SmPd2Ga2 (I4/mmm), -2.4% uniaxial strain along [100] | MACE-MPA-0 (machine-learned potential) | cell volume per atom 19.2 Å^3/atom [experimental value: unstrained SmPd2Ga2 (I4/mmm): volume = 18.52 Å³/atom (298 K, diffraction)]
AgRbO (P4/nmm, No. 129) | SevenNet-l3i5+D3(BJ) (machine-learned potential) (remark: doubtful: it relaxed to a cell whose proportions differ from the given one's by over 8%) | cell volume per atom 24.2 Å^3/atom [experimental value: AgRbO (I-4m2): volume = 24.55 Å³/atom (diffraction)]
SiC2 (silicon dicarbide) (P-3m1, No. 164), under biaxial strain of -1% in the (0001) plane | r2SCAN meta-GGA | cell volume per atom 9.0 Å^3/atom
CuYLaO4 (Aem2, No. 39), under biaxial strain of -2.4% in the (010) plane | DFT (PBE) | cell volume per atom 13.0 Å^3/atom
Ga3PAs2 (P3m1, No. 156) | r2SCAN meta-GGA | cell volume per atom 21.9 Å^3/atom
InSc2N3 (Immm, No. 71), under biaxial strain of -1.2% in the (001) plane | RPBE | cell volume per atom 12.1 Å^3/atom
SnC (tin monocarbide) (P6_3mc, No. 186) | MACE-MPA-0 (machine-learned potential) | cell volume per atom 16.1 Å^3/atom
IrCS4 (P2_1/c, No. 14), -0.75% uniaxial deformation along [100] | DFT (PBEsol) | cell volume per atom 17.4 Å^3/atom